First-principles data

At the SevenNet-l3i5 (machine-learned potential) level, Ba2FeNbO6 (space group P4/mmm) shows a frequency of the lowest Γ-point optical mode (negative values denote imaginary frequencies) of -118.8 cm⁻¹.
At the GGA-PBE level, Mg4ZrN4 (space group P-43m) shows a frequency of the lowest Γ-point optical mode (negative values denote imaginary frequencies) of 205.1 cm⁻¹, an ε∞ (isotropic average) of 5.841, a zero-frequency electronic refractive index (directional average) of 2.417 and a refractive index difference ne − no of 0.000.
At the SevenNet-0 (machine-learned potential) level, NaLaRu2O6 (space group I-42m) shows a frequency of the lowest Γ-point optical mode (negative values denote imaginary frequencies) of -125.3 cm⁻¹.
According to DFT-LDA, HgCd2S2Se (space group P3m1) has a frequency of the lowest Γ-point optical mode (negative values denote imaginary frequencies) of 26.96 cm⁻¹.
According to GGA-PBEsol, Cd3HgS4 (space group P3m1) has a frequency of the lowest Γ-point optical mode (negative values denote imaginary frequencies) of 26.94 cm⁻¹.
At the PET-MAD-S 1.6 (machine-learned potential) level, InY3Al2N6 (space group Cm) shows a frequency of the lowest Γ-point optical mode (negative values denote imaginary frequencies) of 110.3 cm⁻¹.
At the PET-OMat-S (machine-learned potential) level, In3Ga2N5 (space group Cm) shows a frequency of the lowest Γ-point optical mode (negative values denote imaginary frequencies) of 97.08 cm⁻¹.
At the PET-OMAD-S (machine-learned potential) level, HgZn3S4 (space group Pm) (ε_biax = +3% in the (010) plane) shows a frequency of the lowest Γ-point optical mode (negative values denote imaginary frequencies) of 35.29 cm⁻¹.
According to PET-OMat-S (machine-learned potential), Ag3Ni3Sn2 (space group R3m) has a frequency of the lowest Γ-point optical mode (negative values denote imaginary frequencies) of 29.27 cm⁻¹.
According to GGA-PBEsol, chalcopyrite CuGaSe2 (space group I-42d) (+1% strain applied along the [001] axis) has a frequency of the lowest Γ-point optical mode (negative values denote imaginary frequencies) of 64.05 cm⁻¹.
At the PET-MAD-S 1.6+D3(BJ) (machine-learned potential) level, NaLiSb2F12 (space group R-3m) shows a frequency of the lowest Γ-point optical mode (negative values denote imaginary frequencies) of -57.00 cm⁻¹.
Measurements on unstrained CaF2 (fluorite, Fm-3m) find an electronic permittivity of 2.05 (300 K, FT-IR reflectivity and transmittance with Lorentz fit). According to GGA-PBEsol, cubic CaF2 (ε_biax = +1.2% in the (001) plane) has a frequency of the lowest Γ-point optical mode (negative values denote imaginary frequencies) of 237.9 cm⁻¹ and an ε∞ (isotropic average) of 2.304.
At the GGA-PBEsol level, InGaN2 (space group Pmc2_1) (-0.75% strain applied along the [010] axis) shows a frequency of the lowest Γ-point optical mode (negative values denote imaginary frequencies) of 88.62 cm⁻¹.
Experiment gives unstrained GeO2 (P42/mnm) an electronic permittivity of 4.1 (in the basal plane). Experiment gives unstrained GeO2 (tetragonal, rutile, P42/mnm) a refractive index of 2.05. According to r2SCAN meta-GGA, tetragonal GeO2 (ε_biax = +1% in the (001) plane) has a frequency of the lowest Γ-point optical mode (negative values denote imaginary frequencies) of 169.6 cm⁻¹, an ε∞ (isotropic average) of 4.044 and a zero-frequency electronic refractive index (directional average) of 2.011.
According to optB88-vdW, K3As (space group Fm-3m) has a frequency of the lowest Γ-point optical mode (negative values denote imaginary frequencies) of 72.59 cm⁻¹.
According to revPBE+D3(BJ), a nanosheet of C has a frequency of the lowest Γ-point optical mode (negative values denote imaginary frequencies) of 861.8 cm⁻¹.
According to PET-OMAD-S (machine-learned potential), Cd4SnSeTe4 (space group R3m) has a frequency of the lowest Γ-point optical mode (negative values denote imaginary frequencies) of 29.90 cm⁻¹.
According to PET-OMat-S (machine-learned potential), WAl (space group P-6m2) (constrained to the TiAl lattice) has a frequency of the lowest Γ-point optical mode (negative values denote imaginary frequencies) of 188.1 cm⁻¹.
According to PET-OMAD-S (machine-learned potential), In2GaAlS6 (space group P-6m2) (under an applied pressure of 2 GPa) has a frequency of the lowest Γ-point optical mode (negative values denote imaginary frequencies) of -131.3 cm⁻¹.
According to r2SCAN meta-GGA, 2H-SiGe ((0001) in-plane biaxial strain of +3.6%, no out-of-plane cell relaxation) has a frequency of the lowest Γ-point optical mode (negative values denote imaginary frequencies) of 74.48 cm⁻¹.
According to MACE-MPA-0 (machine-learned potential), GeHf2O6 (space group C2) has a frequency of the lowest Γ-point optical mode (negative values denote imaginary frequencies) of 82.51 cm⁻¹.
According to GGA-PBE, Mg2SSe (space group P3m1) has a frequency of the lowest Γ-point optical mode (negative values denote imaginary frequencies) of 73.84 cm⁻¹ and an ε∞ (isotropic average) of 4.338.
At the GGA-PBE level, GaBPSb (space group R3m) shows a frequency of the lowest Γ-point optical mode (negative values denote imaginary frequencies) of 84.70 cm⁻¹.
According to GGA-PBE, NaCl-type InTe (ε_biax = -1% in the (001) plane) has a frequency of the lowest Γ-point optical mode (negative values denote imaginary frequencies) of 63.15 cm⁻¹.